First-principles data

Formula  Symmetry  Case  Functional  Remark  Volume [Å^3/atom]  measured
SrZrTeO6  P312  pressurized to 9 GPa  GGA-PBEsol  -  13.5  -
In2GeS  Pmn21  at 1.5 GPa  r²SCAN  -  27.1  -
YAl3B2N6  P3m1  pressurized to 10 GPa  r²SCAN  -  9.5  -
Nb2Pt2GeSi  Pmc2_1  -  GGA-PBEsol  -  15.4  -
SnGe2Si2  Imm2  uniaxially strained by +3% along [100]  r²SCAN  -  24.3  -
La4Rh2Cu3Au  Cm  -  GGA-PBEsol  -  21.8  -
tin ditelluride (SnTe2)  Pa-3  biaxially strained by +1.5% in the (111) plane  r²SCAN  -  36.8  -
LaCu2BiO2Te2  Cmm2  -  GGA-PBEsol  -  19.3  -
Ag2MnCl4  I-4  -  GGA-PBEsol  -  25.3  -
SrTl2MoWO8  R3m  -  HSE  -  18.2  -
indium(III) antimonide (InSb)  R-3m  -  vdW-DF-C09  -  28.2  InSb (F-43m): volume = 33.85 Å³/atom (diffraction)
SrHg2InBi  C2/m  biaxially strained by +1% in the (010) plane  GGA-PBEsol  -  28.5  -
ScRhPtSn  I-4m2  biaxially strained by +3% in the (110) plane  GGA-PBEsol  -  17.3  -
CaMgPb2P4  C2  -  GGA-PBEsol  -  28.3  -
LiNbO3-type MgTiO3  R3c  -1% biaxial strain in the (0001) plane  HSE  -  10.0  unstrained MgTiO3 (R-3): volume = 10.25 Å³/atom (diffraction)
CsICl6  R-3  biaxially strained by -3% in the (0001) plane  PET-MAD-S 1.6 (machine-learned potential)  -  30.7  -
Ir2CuAl  P4/mmm  -  r²SCAN  -  13.2  -
Nb4ZnC2As  P-6m2  +1.5% biaxial strain in the (0001) plane  GGA-PBEsol  -  14.3  -
Fe6GaGe  P4/mmm  +1.5% biaxial strain in the (001) plane  rSCAN  -  12.3  -
Ba2Ca2Hg4BiSb3  Cm  -  PET-MAD-S 1.6 (machine-learned potential)  -  31.4  -
helium (He)  Fm-3m  pressurized to 4.5 GPa  HSE06+D3  doubtful: two programs disagree under rVV10  8.2  -
K3AlF6  I4/m  -  r²SCAN  -  15.4  -
Cd2Sn2HgTe5  Cm  -  r²SCAN  -  29.6  -
HfZrVS6  Cm  AFM stacking of FM (010) layers  r2SCAN+D3(BJ)  -  21.1  -
CsCdInP2  C2/m  -  GGA-PBEsol  -  29.9  -
EuAgTeF  P4/nmm  -  r²SCAN  -  22.3  -
Sc2Hf5ZrN8  I4/mmm  pressurized to 2 GPa  r²SCAN  -  11.4  -
In3B4N6As  R3m  -  r²SCAN  -  11.1  -
CsMg2Sn2As3  Pmmm  -  GGA-PBEsol  -  28.8  -
roquesite (copper indium disulfide)  -  pressurized to 6 GPa  HSE  -  20.0  CuInS2 (I-42d) at ambient pressure: volume = 21.20 Å³/atom (diffraction)
Ti3NbRu2  P4/mmm  -  r²SCAN  -  15.4  -
Ga4Al3As7  R3  pressurized to 4 GPa  PET-MAD-S 1.6 (machine-learned potential)  -  21.7  -